Calculated properties

[MS1] tetragonal Cl2CuK (I-42d), under biaxial strain of +0.75% in the (001) plane: E_strained − E_unstrained = 0.266 meV atom⁻¹, mean in-plane stress σ∥ (positive = tensile) = 0.381 GPa
[BLYP] hexagonal Ag3Cu2La (P6/mmm), cell parameters taken from LaPt2Ag3: density of states N(E) averaged over approximately EF ± 0.2 eV = 0.576 states/eV per atom
[optB86b-vdW] tetragonal AgMn4Nb6Pd (I4/mmm): average volume per atom = 15.2 Å3/atom
[GAM] tetragonal Po2SSeZn4 (I-4): average volume per atom = 28.6 Å3/atom
[r2SCAN meta-GGA] CaSnSi2O7 (C2): formation energy from the elements = -2.82 eV/atom
[LAK] orthorhombic CGe3Si2 (Imm2) (remark: doubtful: the gap is so narrow that the bands may be crossed or inverted): calculated min. direct gap = 0.513 eV
[WC] CdZnGa6 (P4/mmm): density of states N(E) averaged over approximately EF ± 0.2 eV = 0.359 states/eV per atom
[N12] BaMnGa2Ge (P4/mmm): density of states N(E) averaged over approximately EF ± 0.2 eV = 0.418 states/eV per atom, Voigt–Reuss–Hill shear modulus = 63.41 GPa, polycrystalline Young's modulus (Hill) = 152.5 GPa, stiffness matrix element C11 = 222.2 GPa, stiffness matrix element C12 = 14.22 GPa, stiffness matrix element C13 = 13.88 GPa
[EAM (force field)] Co2AuCu (P4/mmm) (remark: doubtful: it relaxed to a cell whose proportions differ from the given one's by over 8%): average volume per atom = 12.7 Å3/atom
[HSEsol] rhombohedral As4GaIn4Sb (R3m): calculated E_gap = 0.00 eV
[r²SCAN+SOC] trigonal As2Na2Th (P-3m1), +2.4% biaxial strain in (11-20), no Poisson relaxation: E_strained − E_unstrained = 9.448 meV atom⁻¹, mean in-plane stress σ∥ (positive = tensile) = 2.237 GPa
[r²SCAN-L] orthorhombic ordered Hf0.5Zr0.5O2 (Pmn2_1): calculated E_gap = 3.30 eV
[DFT-LDA] bct In, under uniaxial strain of +2% in the [001] direction, other dimensions fixed: calculated E_gap = 0.00 eV; vs measured: unstrained In (I4/mmm): band gap 0 eV (a metal, no gap)
[DFT (PBEsol)] monoclinic Cd3Cl3Sb (Pm): formation energy from the elements = -0.67 eV/atom
[PET-MAD-S 1.6 (machine-learned potential)] trigonal As2Ga6P3Sb (P3m1): average volume per atom = 22.4 Å3/atom
[MACE-MPA-0 (machine-learned potential)] Mg6GeO8 (Fm-3m): Voigt–Reuss–Hill shear modulus = 94.77 GPa, polycrystalline Young's modulus (Hill) = 229.3 GPa, stiffness matrix element C11 = 228.1 GPa, stiffness matrix element C12 = 83.54 GPa, stiffness matrix element C44 = 113.6 GPa, Poisson's ratio from the Hill-averaged bulk and shear moduli = 0.210
[DFT (PBEsol)] GdVO4 (P4/nbm), -1% uniaxial strain along [110]: average lateral strain = 0.310 %
[DFT-LDA] orthorhombic ordered Cd0.75Zn0.25Te (Amm2) (remark: doubtful: the result may owe much to the strain of another method's geometry): calculated E_gap = 0.42 eV
[DFT (PBEsol)] orthorhombic La2NiZn (Amm2): average volume per atom = 24.1 Å3/atom
[optB88-vdW] L12 TaRh3 (Pm-3m), +6.75% shear strain between [110] and [001] (remark: without LO-TO splitting): highest-frequency Γ mode without LO–TO splitting = 254 cm⁻¹
[PBEsol+DMFT] monoclinic Mg4N6NbTa (Cm): maximum long-time d-shell magnetic moment in the paramagnetic phase = 0.000 Bohr magnetons, maximum instantaneous local moment of a d shell = 1.548 Bohr magnetons
[r2SCAN meta-GGA] tetragonal O2Zr, P = 10 GPa: average volume per atom = 10.8 Å3/atom; vs measured: O2Zr (P42/nmc) at ambient pressure: volume 11.13 Å³/atom (diffraction)
[r2SCAN meta-GGA] stannite-type Cu2S4SnZn: theoretical density = 4.603 g/cm3, average nearest-neighbour interatomic distance = 2.321 Å, lattice parameter along the a axis = 5.405 Å, c-axis lattice parameter = 10.85 Å, shortest interatomic distance involving Sn = 2.441 Å; vs measured: density 4.54 g/cm³ (kesterite, powder, measured density, not X-ray, direct density measurement), a = 5.434, c = 10.856 Å (single crystal, single-crystal diffraction)
[DFT (PBEsol)] rhombohedral CaCl6In2Pb (R3) (remark: doubtful: two programs disagree under PBEsol): optical anisotropy Δn (ne − no) = -0.035